When Mg3ZnS4 (P-43m) is calculated with r2SCAN+rVV10, the bulk modulus is 65 GPa.

We ran HSE on Ag2Mo3Te3O16 (C2) and found that its computed band gap is 3.30 eV. Experiment gives it a band gap of 2.85 eV.

When Li3Ho5S8 (I4/mmm) is calculated with r²SCAN, the energy of formation is -2.17 eV/atom.

When the (10-1) facet of Sr3RuO6 (P21/c) is calculated with r²SCAN, the surface energy is 0.91 J/m2.

When the (103) facet of HfVTc (Imma) is calculated with r²SCAN, the work function is 3.93 eV.

We ran r2SCANh on RbCuZrS3 (Cmcm) and found that its computed least direct gap is 1.46 eV, its computed band gap with spin-orbit coupling is 1.46 eV, its density is 4.10 g/cm³ and its energy above competing phases is -108 meV/atom. In the lab, it shows a band gap of 1.44 eV (diffuse reflectance).

We ran r²SCAN on NaBiO2 (C2/c) and found that its shear modulus is 25 GPa and its Young's modulus is 63 GPa.

We ran GGA-PBEsol on the (210) facet of Pd4InSi (Pnma) and found that its work function is 4.80 eV.

When α-BeH2 (Ibam) is calculated with r²SCAN, the net moment is 0.00 μB/atom.

We ran r²SCAN on SrCa2P2 (P-3m1) and found that its bulk modulus is 44 GPa.

We ran r²SCAN on the (211) facet of TcCuAl2 (P4/mmm) and found that its surface energy is 2.13 J/m2.

We ran r2SCAN+rVV10 on NaHoCl4 (P2/c) and found that its volume is 26.4 Å³/atom.

We ran r²SCAN on CeNiBi (F-43m) and found that its bulk modulus is 77 GPa.

We ran r2SCAN+rVV10 on CuAsTe (Pnma) and found that its bulk modulus is 63 GPa.

We ran r²SCAN on the (211) surface of Zr3TiO (Pm-3m) and found that its surface energy is 1.94 J/m2.

When the (110) facet of B1 lead(II) telluride is calculated with r2SCAN+rVV10, the surface energy is 0.44 J/m2.

We ran r²SCAN on the (10-11) facet of Ta3AlC2 MAX phase and found that its surface energy is 2.53 J/m2.

We ran r2SCAN+U on CsNi2F6 (Fd-3m) and found that its bulk modulus is 69 GPa.

When trigonal tripotassium sodium diselenate is calculated with r²SCAN, the bulk modulus is 34 GPa.

When La6FeTl2 (C2/m) is calculated with PBEsol+DMFT at 600 K with a fixed double counting, paramagnetic, the paramagnet's gap by DMFT is 0.0 eV, the mass enhancement by DMFT is 1.02, the electronic heat capacity coefficient γ by DMFT, per formula unit is 15.8 mJ/(mol K²), the largest instantaneous local moment along one axis by DMFT is 1.68 μB and the paramagnet's largest lasting local moment along one axis by DMFT is 0.10 μB.

We ran r2SCAN+U on BaEr2NiO5 (Immm) and found that its energy of formation is -3.18 eV/atom.

We ran HSE on diamond-cubic Ge (Fd-3m) and found that its computed least direct gap is 0.87 eV.

When Li6OsN4 (P42/nmc) is calculated with r²SCAN, the bulk modulus is 88 GPa.

When Zr2Co2Zn (P4/mbm) is calculated with r²SCAN, the net moment is 0.00 μB/atom.